ZnYPO (space group R3̄m) by r2SCAN -> volume 16 Å³/atom
MgBF₅ (space group C2/c) by r2SCAN -> magnetic moment 0.0 μB/atom
Al17O21N3 (space group P1) by r2SCANh, of the electrons alone, at long wavelengths -> birefringence 0.014, refractive index 1.763
Sn₂CuAs₃ (space group Cc) by r2SCAN -> density 5.69 g/cm³, energy above competing phases -51 meV/atom, cohesive energy 3.25 eV/atom, states at Fermi level 0.02 per eV per atom
MoMg₃N₄ (space group Pmn2₁), temperature: 300, grain: 20, mass of: Mg, mass: 65.4 by Boltzmann equation in r2SCAN, with Mg's mass set to 65.4 -> mean lattice thermal conductivity at 300 K by the Boltzmann equation in r2SCAN, with one element's mass changed 31.67 W/(m K), lattice thermal conductivity in its best direction at 300 K by the Boltzmann equation in r2SCAN, with one element's mass changed 33.74 W/(m K), lattice thermal conductivity in its worst direction at 300 K by the Boltzmann equation in r2SCAN, with one element's mass changed 28.51 W/(m K), ratio of the best direction's lattice thermal conductivity to the worst's at 300 K by the Boltzmann equation in r2SCAN, with one element's mass changed 1.18, mean lattice thermal conductivity with one isotope of each element at 300 K by the Boltzmann equation in r2SCAN, with one element's mass changed 34.87 W/(m K), mean width of the phonons, as a share of their frequency, at 300 K by the Boltzmann equation in r2SCAN, with one element's mass changed 1.10 %
Bi₂Tl₃K₃ (space group Cmcm) by r2SCAN -> formation energy -0.3 eV/atom
Fe₂Ba₃O₆ (space group I4/mmm) by Boltzmann equation in r2SCAN+U (remark: without scattering by spins) -> ratio of the lattice thermal conductivity in r2SCAN+U at 300 K in the best direction to that in the worst 1.45, lattice thermal conductivity in r2SCAN+U at 300 K in the worst direction 3.92 W/(m K), mean lattice thermal conductivity at 300 K by the Boltzmann equation in r2SCAN+U 5.10 W/(m K)
(101) Fe₂C surface (space group Pnnm) by r2SCAN+rVV10 -> work function 4.3 eV
3R-GaSe by r2SCAN+D4 -> density 5.01 g/cm³, energy above competing phases -92 meV/atom [expt.: GaSe (hexagonal, layered): density 5.03 g/cm³]
Li2PdGa (space group F-43m) by Meep, on r2SCAN -> wire-grid extinction ratio at 193 nm 9.0 dB, wire-grid transmittance at 193 nm 22 %
Zr₅Si₂Sb₂ (space group Cmce) by r2SCAN -> shear modulus 32 GPa, Young's modulus 87 GPa
hexagonal perovskite Ru₂TmBa₃O₉ by r2SCAN -> formation energy -2.6 eV/atom
InCdAsS (space group R3m) by r2SCAN+rVV10 -> lattice thermal conductivity in its best direction at 300 K by the Boltzmann equation in r2SCAN 12.71 W/(m K)
Ir₂Fe (space group Cmmm) by r2SCAN -> computed band gap 0.0 eV
Gd2MoO6 (space group P212121) by HSE06 -> computed band gap 4.1 eV [expt.: Gd2MoO6 (C2/c): band gap 3.28 eV (powder, absorption edge from reflection spectrum)]
ordered Hf₀.₅Zr₀.₅N (space group R3̄m) by r2SCAN (remark: with spin-orbit coupling) -> energy above competing phases 51 meV/atom